{"compound": "HfTi2VO8", "space_group": "Pm, #6", "method": "r2SCAN+D3(BJ)", "maximum site-projected spin moment [μB]": 0.782}
{"compound": "Re2C", "space_group": "P6_3/mmc, #194", "system": "Fe replacing Re (Fe_Re), 1 in 16", "method": "RPBE", "remark": "doubtful: it includes the strain energy of another functional's geometry", "ΔE_sub [eV]": 0.96}
{"compound": "SiGe2N4", "space_group": "P21/m", "method": "DFT (LDA)", "V/N [A^3/atom]": 11.3}
{"compound": "beta-Ge3N4", "space_group": "P63/m", "system": "(0001) surface, 7.7 Å film", "method": "DFT (LDA)", "CBM depth below vacuum [eV]": 5.36}
{"compound": "alpha-gallia", "method": "DFT-PBEsol", "enthalpy of formation [eV atom⁻¹]": -1.93, "expt.": "Ga2O3 (C2/m): formation enthalpy -1083.3 kJ/mol (298 K)"}
{"compound": "BiSb3S2Te4", "system": "sheet", "method": "DFT-PBE", "remark": "doubtful", "directionally averaged hole effective mass (harmonic mean) [m_e]": 0.501}
{"compound": "Si4GeC3", "space_group": "P-43m, #215", "system": "Ga replacing Si (Ga_Si), 1 in 16", "method": "DFT-PBEsol", "D(E) averaged from about 0.4 eV below to about 0.4 eV above E_F [states/eV per atom]": 0.184}
{"compound": "Fe2TeS3", "space_group": "Pm, #6", "method": "DFT-PBEsol", "remark": "doubtful: the gap is so narrow that the bands may be inverted", "effective mass of electrons [m_e]": 1.83}
{"compound": "CdHgS2 (11-20)", "space_group": "R3m, #160", "system": "10.5 Å film", "method": "Stillinger-Weber (force field)", "surface formation energy [J m-2]": 0.79}
{"compound": "tantalum mononitride (TaN)", "space_group": "P-62m, #189", "system": "(10-10) slab, 10.5 Å film", "method": "optB88-vdW", "remark": "doubtful: it includes the strain energy of another functional's geometry", "surface formation energy [J m-2]": 3.67}
{"compound": "InSn (100)", "space_group": "C2/m, #12", "system": "10.8 Å film", "method": "revPBE", "E_vac − E_F [eV]": 3.78}
{"compound": "MnCoCuAl", "space_group": "P4mm, #99", "method": "DFT-PBE", "remark": "not the ground state", "V/N [A^3/atom]": 12.5}
{"compound": "HfSSe", "space_group": "P3m1, #156", "system": "sheet, 3 layers", "method": "PBE+D3(BJ)", "IP [eV]": 5.72}
{"compound": "cobalt disilicide (CoSi2)", "space_group": "I4/mmm, #139", "system": "Al replacing Si (Al_Si), under -0.8% of biaxial strain in the (001) plane, 1 in 16", "method": "DFT-PBEsol", "lattice parameter a [Å]": 3.727, "lattice parameter c [Å]": 5.409, "mean distance between the dopant and its 4 nearest neighbours [Å]": 2.353, "relative variation of the volume per atom [%]": 0.784}
{"compound": "VCoSi", "space_group": "Pnma, #62", "method": "MACE-MPA-0 (machine-learned potential)", "V/N [A^3/atom]": 12.1, "expt.": "volume 12.23 Å³/atom (293 K, diffraction)"}
{"compound": "GaAlO3", "space_group": "P1", "system": "neutral O vacancy (site 3 of 6), 30-atom cell", "method": "DFT-PBE", "average outward displacement of the defect's nearest neighbors [Å]": -0.138, "maximum change in position of a host atom [Å]": 0.267}
{"compound": "cadmoselite (cadmium(II) selenide)", "system": "(10-10) slab, 7.4 Å film", "method": "HSE06@PBE", "IP [eV]": 6.21, "expt.": "CdSe (P63mc): ionisation energy 6.65 eV"}
{"compound": "Ga3PAs2", "space_group": "P3m1, #156", "method": "DFT-HSE06", "calculated largest gap near E_F [eV]": 1.724, "calculated energy of the lowest unoccupied state relative to the highest occupied state [eV]": 1.724}
{"compound": "NaLi2Ga3S3Se3", "space_group": "P31m, #157", "method": "DFT-PBE", "D_calc [g/cm^3]": 4.171, "avg. NN distance r_NN [Å]": 2.594, "lattice parameter a [Å]": 6.394, "lattice parameter c [Å]": 6.512, "mean separation ⟨d⟩ between lithium and its 8 closest neighbors [Å]": 2.911, "mean separation ⟨d⟩ between sodium and its 8 closest neighbors [Å]": 2.938}
{"compound": "GaAlN2", "space_group": "R3m, #160", "method": "DFT-PBEsol", "lattice parameter a [Å]": 3.138, "lattice parameter c [Å]": 15.37, "D_calc [g/cm^3]": 4.741, "avg. NN distance r_NN [Å]": 1.905, "minimum interatomic distance [Å]": 1.889}
{"compound": "AlGa3Te2Se2", "system": "sheet", "method": "PET-OMAD-S (machine-learned potential)", "mixing enthalpy ΔH_mix with respect to Al2TeSe and Ga2TeSe in the same 2D structure [meV per atom]": 10.61}
{"compound": "indium(II) sulfide (InS)", "space_group": "C2/m, #12", "system": "sheet, 3 layers", "method": "PBEsol+D3(BJ)", "calculated energy gap [eV]": 1.75, "expt.": "bulk InS (Pnnm): band gap 1.9 eV (single crystal, 300 K, optical measurements)"}
{"compound": "calcium sulphide (CaS)", "space_group": "R-3m, #166", "system": "neutral vacancy on the S sublattice (V_S), under +1.2% of biaxial strain in the (111) plane, 32-atom cell", "method": "HSE06@PBE", "calculated largest gap near E_F [eV]": 2.581, "calculated energy of the lowest unoccupied state relative to the highest occupied state [eV]": 1.003, "expt.": "undoped CaS (Fm-3m): band gap 4.4 eV"}
{"compound": "Zr3C2", "space_group": "R-3c, #167", "system": "N replacing C (N_C), 6.25% N", "method": "vdW-DF-cx", "D(E) averaged from about 0.4 eV below to about 0.4 eV above E_F [states/eV per atom]": 0.624}
{"compound": "Ga3PAsSb", "space_group": "P3m1, #156", "system": "Sn replacing Sb (Sn_Sb), 1 in 4", "method": "PBE+D3(BJ)", "remark": "doubtful: it includes the strain energy of another functional's geometry", "ΔE_sub [eV]": 0.48}
{"compound": "chalcopyrite cadmium germanium diarsenide (110)", "system": "6.3 Å film", "method": "DFT-PBE", "remark": "doubtful: it includes the strain energy of another functional's geometry", "surface formation energy [J m-2]": 0.50}
{"compound": "SnSi2Ge3 (100)", "space_group": "I-4m2, #119", "system": "4.0 Å film, hydrogen-capped", "method": "RPBE", "calculated energy gap [eV]": 1.58}
{"compound": "Si3As3N (0001)", "space_group": "P6_3/m, #176", "system": "5.7 Å film", "method": "DFT-PBEsol", "surface formation energy [J m-2]": 0.38}
{"compound": "potassium lutetium sulfide (KLuS2)", "space_group": "R-3m, #166", "system": "neutral S self-interstitial (S_i), 28-atom cell, from the pure elements", "method": "MACE-MPA-0 (machine-learned potential)", "formation enthalpy [eV]": 1.48}
{"compound": "dhcp copper", "method": "CHGNet 0.3.0 (machine-learned potential)", "V/N [A^3/atom]": 11.8, "expt.": "Cu (Fm-3m): volume 11.81 Å³/atom (diffraction)"}
{"compound": "Ti3SnS8", "space_group": "P-3m1", "system": "sheet, 1 layer", "method": "PBE+D3(BJ)", "E_vac − E_F [eV]": 6.05}
{"compound": "CsRbLiInCl6", "space_group": "R3m, #160", "method": "PBEsol+D3(BJ)", "remark": "doubtful: it includes the strain energy of another functional's geometry", "energy of mixing ΔE_mix (reference states: Cs2LiInCl6 and Rb2LiInCl6, both in space group R-3m) [meV per atom]": 1.277}